DFT results

Cr3Si-type V3Ni, -3% uniaxial deformation along [111] by SG4 => volume 12.2 A^3/atom
Ta3Mo5 (space group Imm2), P = 2 GPa by EAM (force field) => volume 16.3 A^3/atom
LaCdIn2Al4 (space group P4/mmm), -1.5% uniaxial strain along [110] by r²SCAN => average strain perpendicular to the loading direction 0.539 %
SrNiSeO6 (space group P312) by GW (G₀W₀@PBE) => computed minimum direct band gap 2.518 eV
Sc4CSeS2 (space group P-1) by BEEF-vdW (remark: doubtful: it includes the strain energy of another functional's geometry) => ΔH_f -1.59 eV/atom
C2HgN2Se2 (space group P21/c), uniaxial ε_[010] = -3%, ε_⊥ = 0 by HSEsol => computed minimum direct band gap 3.269 eV
Co6NiTa2Si2 (space group P3m1) by SevenNet-l3i5 (machine-learned potential) => bulk elastic modulus 216 GPa
BaZrO3 (space group I4/mcm) by PBEsol => volume 14.6 A^3/atom; vs experiment: BaZrO3 (Pm-3m): volume 14.73 Å³/atom (diffraction)
Sc2MnNi (space group P4/mmm) by LDA (remark: doubtful) => ΔH_f -0.20 eV/atom
ordered Sn1.25Si0.75Pb (space group P3m1) by PET-OMat-S (machine-learned potential) (remark: without LO-TO splitting) => highest optical phonon frequency at Γ 294 1/cm
Cd3MnTe4 (space group R3m), ↑↓↑↓ spin stacking of (10-10) planes by Hartree-Fock => magnetization M 0.00 Bohr magnetons per atom
SbGaF6 (space group R-3) by PBEsol => computed band gap 3.70 eV
Ba2MnB2O6 (space group C2/m), ↑↓↑↓ spin stacking of (110) planes by PBEsol => magnetization M 0.00 Bohr magnetons per atom
LiGaS2 (space group Pmn21) by r²SCAN => total energy with respect to the I-42d-ordered phase 98.03 meV atom⁻¹
ZnSb2O6 (space group C2/m) by HSE06 => computed band gap 2.46 eV; vs experiment: ZnSb2O6 (P42/mnm): band gap 3.35 eV (powder, UV-vis diffuse reflectance)
W4Ru3Co (space group I4/mmm) by r²SCAN => ΔH_f 0.12 eV/atom
RbLiGeF6 (space group P312), (11-20) biaxial strain, ε = +3% by r²SCAN => strong optical absorption onset E_onset at 10 μm⁻¹ 7.946 eV, optical reflectivity at a wavelength of 589 nm 2.465 %, index of refraction n for 589 nm light 1.373, extinction coefficient k at 589 nm 0.000, index of refraction n for 193 nm light 1.465, extinction coefficient k at 193 nm 0.000
AuPd2InSn4 (space group P-3m1) by MACE-MPA-0 (machine-learned potential) => C44 21.18 GPa, Voigt-Reuss-Hill Poisson ratio ν_VRH 0.379, polycrystalline P-wave velocity 3.211 km/s, aggregate shear-wave velocity V_S 1.419 km/s, Debye temperature from elastic constants 166.8 K
Sr2CaRhS6 (space group P21/c) by PBEsol => bulk elastic modulus 57 GPa
Ge2SeTe (space group Pmn21), +2.4% biaxial strain in the (010) plane by r2SCAN+rVV10 => d_max from Ge to its first coordination shell 2.759 Å, lattice strain Δd/d_0 of the (010) planes -1.195 %
HfTi4MoSi4 (space group P4/m), +2.4% uniaxial strain along [110], other dimensions held by r²SCAN => average nearest-neighbor distance 2.528 Å, shortest Ti–X distance (X in the first shell) 2.566 Å, d_max from Ti to its first coordination shell 2.723 Å
stibnite Sb2S3 (space group Pnma) by r2SCAN+D3(BJ) => lattice parameter along the a axis 11.44 Å, b-axis lattice constant 3.835 Å, unit-cell parameter c 11.15 Å, density ρ 4.612 g/cc, average nearest-neighbor distance 2.507 Å, shortest S–X distance (X in the first shell) 2.468 Å; vs experiment: a = 11.282, b = 3.83, c = 11.225 Å (diffraction, on the paper's own axes), density 4.57 g/cm³ (stibnite, 298 K)
ScIn4 (space group P21/m), using the YIn4 cell parameters by r²SCAN => DOS within ~0.2 eV of E_F 0.463 states/eV per atom
Cr2Fe5Pd3 (space group P2/m) by PBEsol (remark: doubtful) => density ρ 9.517 g/cc, average nearest-neighbor distance 2.486 Å, lattice parameter along the a axis 4.477 Å, b-axis lattice constant 2.603 Å, unit-cell parameter c 10.60 Å, β (conventional cell) 96.85 degrees